DFT results

- triclinic CoFe10Mn [P-1]: HSE theoretical VBM–CBM gap 0.00 eV
- cubic CGaTi3 [Pm-3m], -1.5% (001) biaxial strain: vdW-DF theoretical VBM–CBM gap 0.00 eV
- α-bismuth ferrite, -2% (11-20) biaxial strain: r²SCAN theoretical VBM–CBM gap 1.84 eV
- trigonal Cd3Mg3S4Se2 [P3m1], +1.5% (0001) biaxial strain: GGA-PBEsol theoretical VBM–CBM gap 1.37 eV
- rhombohedral F6SrV [R-3m]: r²SCAN theoretical VBM–CBM gap 0.73 eV
- D024 Ni3Ti: HSE12s theoretical VBM–CBM gap 0.00 eV
- tetragonal copper(I) vanadate [I-42m]: HSE theoretical VBM–CBM gap 1.80 eV; vs lab value: optical gap 1.17 eV (roughly, at an unstated temperature, by diffuse reflectance, on a powder)
- cubic PtZn7 [Fm-3m], +1% (110) biaxial strain: WC theoretical VBM–CBM gap 0.00 eV
- orthorhombic Ag3CuLiZn4 [Imm2], +1% (010) biaxial strain: HSE theoretical VBM–CBM gap 0.00 eV
- triclinic C10H10CuN2S8 [P-1]: r²SCAN theoretical VBM–CBM gap 0.00 eV
- orthorhombic MoNiO6Te [P2_12_12]: HSE (remark: not the ground state) theoretical VBM–CBM gap 3.92 eV
- InGaBi2 [Pmm2], on the lattice of InGaSb2: PBEsol+D3 theoretical VBM–CBM gap 0.00 eV
- Li2MgSi [F-43m]: r²SCAN (remark: doubtful) theoretical VBM–CBM gap 0.39 eV
- semseyite (Pb9S21Sb8), [100]–[010] shear strain: +1.12%: HSE theoretical VBM–CBM gap 2.23 eV; vs lab value: unstrained Pb9S21Sb8 (semseyite, C2/c): band gap 1.5 eV
- triclinic C26H26S2 [P-1], external pressure of 4 GPa: optB88-vdW theoretical VBM–CBM gap 2.14 eV
- monoclinic C5H6O2 [P2_1/c], external pressure of 3 GPa: LDA theoretical VBM–CBM gap 2.53 eV
- BaSrAgCuO4 [Pmmm]: r²SCAN theoretical VBM–CBM gap 0.00 eV
- SrS2 [Pnma]: GGA-PBEsol theoretical VBM–CBM gap 0.68 eV; vs lab value: SrS2 (C2/c): band gap 2.47 eV (nanostructure, diffuse reflectance)
- monoclinic C2F6S [P2_1/m]: evGW0@r2SCAN theoretical VBM–CBM gap 9.37 eV
- trigonal Ag2Sb4Sr3Zn2 [P-3m1]: SOGGA theoretical VBM–CBM gap 0.00 eV
- hexagonal zinc selenide [P6_3/mmc]: HSE theoretical VBM–CBM gap 1.05 eV; vs lab value: ZnSe (zincblende, F-43m): band gap 2.67 eV
- B2 AlIr, -0.75% (111) biaxial strain: r²SCAN theoretical VBM–CBM gap 0.00 eV
- orthorhombic HgMgTe2 [Pmn2_1], -0.75% [010] uniaxial strain: vdW-DF2 theoretical VBM–CBM gap 0.43 eV
- Li2HgSiSe4 [I-42m]: HSE theoretical VBM–CBM gap 2.22 eV
- hexagonal CInV2 [P6_3/mmc]: r²SCAN theoretical VBM–CBM gap 0.00 eV
- hexagonal lanthanum oxysulfide, +1.5% (0001) biaxial strain: B3PW91 theoretical VBM–CBM gap 4.53 eV
- K4HF3 [Pm-3m]: evGW0@PBEsol theoretical VBM–CBM gap 7.75 eV
- tetragonal AsBa2Cd2F2Sb [P4mm], lattice parameters set to Ba2Zn2AsSbF2 values: GGA-PBEsol theoretical VBM–CBM gap 0.66 eV
- triclinic As6Ge3Mg4P2Si [P1]: r²SCAN theoretical VBM–CBM gap 1.54 eV
- tetragonal cadmium selenide [P4_2/mnm], (100) biaxial strain, ε∥ = +4.5%, ε⊥ = 0: PBE0 theoretical VBM–CBM gap 1.80 eV; vs lab value: unstrained CdSe (phase not stated): band gap 1.74 eV (direct, approximate)
- orthorhombic BrCr2ITe2 [Pmm2], collinear AFM, moments changing sign from one (110) plane to the next: HSE03 theoretical VBM–CBM gap 0.56 eV
- In2AlP2As [Cm]: B3LYP theoretical VBM–CBM gap 1.98 eV